DFT results

monoclinic CuSc4SeS2 (space group P2/m, #10)
functional: TM
volume: 18 Å³/atom

tetragonal Cr-Ni-Rh compound CrNi2Rh (space group P4/mmm, #123)
functional: PET-OMat-S (machine-learned potential)
volume: 12 Å³/atom

ilmenite-type MgGeO3 (space group R-3, #148), uniaxial strain ε = -1% along [0001]
functional: HSE
volume: 10 Å³/atom
experimental value: unstrained MgGeO3 (R-3): volume = 9.67 Å³/atom (diffraction)

TiZr3O8 (space group P-4m2)
functional: MACE-MPA-0 (machine-learned potential)
volume: 11 Å³/atom

Cu2HgGeS4 (space group C2)
functional: MACE-MPA-0 (machine-learned potential)
volume: 21 Å³/atom
experimental value: Cu2HgGeS4 (I-42m): volume = 19.84 Å³/atom (diffraction)

tetragonal NpSbSe (space group P4/nmm, #129)
functional: PET-OMat-S (machine-learned potential)
volume: 25 Å³/atom

Al2ZnO4 spinel, uniaxial strain ε = -0.5% along [110]
functional: PET-OMat-S (machine-learned potential)
volume: 10 Å³/atom
experimental value: unstrained Al2ZnO4 (Fd-3m): volume = 9.44 Å³/atom (diffraction)

hexagonal zirconium scandium phosphide (ZrScP4) (space group P6/mmm, #191)
functional: r²SCAN
volume: 17 Å³/atom

monoclinic Ga3BN3As (space group Cm, #8), at 9 GPa
functional: GGA-PBEsol
volume: 12 Å³/atom

monoclinic barium vanadium oxide (BaV3O8) (space group C2/m, #12)
functional: BEEF-vdW
volume: 16 Å³/atom

monoclinic ZrCaSi2O7 (space group C2, #5)
functional: GGA-PBEsol
volume: 12 Å³/atom
experimental value: volume = 12.38 Å³/atom (diffraction)

orthorhombic tin oxide (SnO) (space group Pca21, #29)
functional: SCAN+rVV10
volume: 19 Å³/atom
experimental value: SnO (P4/nmm): volume = 17.48 Å³/atom (diffraction)

tetragonal Mn2Lu2O3Se2 (space group I4/mmm, #139)
functional: r²SCAN
remark: not the ground state; doubtful
volume: 16 Å³/atom

tetragonal zirconium cobalt nickel antimonide (Zr2CoNiSb2) (space group P-4m2, #115)
functional: r²SCAN
volume: 19 Å³/atom

AuHg5 (space group P21/m)
functional: GGA-PBEsol
volume: 22 Å³/atom

trigonal thallium cadmium chromium bromide (TlCdCrBr6) (space group P312, #149)
functional: GGA-PBEsol
volume: 32 Å³/atom

TaPt6Sn (space group P4/mmm), -4.5% biaxial strain in the (001) plane
functional: PET-OMat-S (machine-learned potential)
volume: 16 Å³/atom

monoclinic C4H4FN3O (space group P21/c, #14), at 4 GPa
functional: r2SCAN+D3(BJ)
volume: 8 Å³/atom
experimental value: C4H4FN3O (P21/c) at ambient pressure: volume = 9.46 Å³/atom (150 K, diffraction)

monoclinic NiRhSi3Ge (space group P21/m, #11)
functional: r²SCAN
volume: 14 Å³/atom

rhombohedral Mg-La-Ni compound Mg2LaNi9 (space group R-3m, #166)
functional: GGA-PBEsol
volume: 13 Å³/atom

FePd8Cu2 (space group C2/m), -2% biaxial strain in the (001) plane
functional: r²SCAN
volume: 14 Å³/atom

Cu3NbO4 (space group I-42m)
functional: r²SCAN
volume: 12 Å³/atom

orthorhombic Nb-Cu-Pt compound Nb16CuPt (space group Cmmm, #65), (010) biaxial strain, ε = +0.8%
functional: r²SCAN
volume: 18 Å³/atom

tetragonal TaSbRh6 (space group P4/mmm, #123), uniaxial strain ε = -1.2% along [110]
functional: r²SCAN
volume: 15 Å³/atom